DFT results

| Formula | Space group | Case | Functional | Remark | Result | experimental value |
|---|---|---|---|---|---|---|
| Al2O3/SiO2 (IL)/Si(001) | - | Al atom (bonded to 4 O at 1.69 to 1.81 Å; 1.0 Å into the amorphous SiO2 from the SiO2/Al2O3 interface nearest the channel's lower face) in a stack | PBEsol ΔSCF on HSE06 geometries | atoms' shifts narrowly missed their lab check; one small model of the interface; the frozen core made Al's shifts 12% off in test molecules; includes this model's interface dipole | core-level shift (CLS) of Al 2p from its mean binding energy at interior sites of the amorphous Al2O3 -0.74 eV; Al 2p XPS shift (initial-state part, referenced to the average peak position inside the amorphous Al2O3 film) -0.75 eV; final-state contribution to the Al 2p core-level shift relative to the mean line inside the amorphous Al2O3 0.01 eV | - |
| one Mg atom in Mo(100) (substitutional site, top surface layer) | - | - | rev-vdW-DF2 | this method missed its lab check on pure metals; reference state: run without spin, though it may be magnetic | impurity segregation energy, E(this site) − E(same site type 4.6 Å deep) -2.64 eV | - |
| dehydrated surface of amorphous SiO2 bearing strained, exposed Si centers and 1.4 free OH groups per square nanometer | - | reaction BuSH → SBu* + H* (by S-H scission, opening one of the surface's Si-O bonds; BuSH = butanethiol), 1.45 nm² cell | r2SCAN+rVV10 | one patch of a glass that a learned potential made; the slab has a lower form | d_TS(H–O) of the bond formed in the reaction 1.43 Å; d_TS(S–Si) of the bond formed in the reaction 2.24 Å; d_TS(S–H) of the bond cleaved in the reaction 1.49 Å; d_TS(O–Si) of the bond cleaved in the reaction 2.02 Å; lower bound on the magnitude of the imaginary vibrational frequency at the transition state 777 cm-1; zero-point correction to the TS energy referenced to the separated reactants -0.02 eV | - |
| TaN(001)/a-SiO2/TaN(001) sandwich structure with 4.0 additional oxygen atoms per square nanometre | - | interface 2 | GGA-PBEsol | one small model of the interface; the same calculation in HSE06 failed its lab check | E_CBM(oxide) − E_F 2.58 eV | - |
| P21/c monoclinic HfO2 with cation-site Sc (3.12%) and anion-site F (1.56%) | - | stress-free, one quasi-random Hf31ScO63F cell | LDA | - | average clamped static dielectric constant 17.3; lowest principal static dielectric constant at constant strain 14.2; middle principal static relative permittivity at fixed strain 17.9; maximum principal static dielectric constant, strain-clamped 19.7 | - |
| the gas-phase dissociative electron attachment e⁻ + P(SiH3)3 → P(SiH3)2⁻ + SiH3 | - | - | CCSD(T)//ωB97X-D3(BJ) | not checked against measurements | reaction threshold energy from thermochemistry at 0 K 0.76 eV | - |
| diamond cubic Si | Fd-3m | interstitial Cl | r²SCAN | may be far off, from a poor partition | QTAIM charge of the Cl atom with the defect in the +1 charge state -0.93 e | - |
| PtMg3 | P63/mmc | - | r²SCAN | - | lattice parameter a 4.588 Å; unit-cell edge length c 8.301 Å | a = 4.577, c = 8.322 Å (diffraction) |